r2SCAN+D3(BJ) predicts that AuI (Cmcm) has a formation energy of -0.16 eV/atom. In the lab, AuI (P42/ncm) shows a formation enthalpy of 0 eV/atom (powder, 298.15 K, evaluated thermochemical table). r2SCAN meta-GGA predicts that beta-tungsten monoboride (+1.2% equibiaxial strain in (001)) has a longest distance from W to its first shell of neighbours of 2.519 Å and a strain normal to the (001) plane of -1.015 %. OFR2 gives Mg<sub>3</sub>IrO<sub>6</sub> (R-3) (biaxially strained by +2% in the (0001) plane, cell otherwise fixed) a reflectance at 589 nm of 31.14 %, a refractive index at 589 nm of 1.379, an extinction coefficient at 589 nm of 1.533, a refractive index at 193 nm of 1.737 and an extinction coefficient at 193 nm of 1.296. HSE06 hybrid DFT gives GaBP2 (P3m1) (-0.8% biaxial strain in the (11-20) plane) a theoretical band gap of 0.74 eV.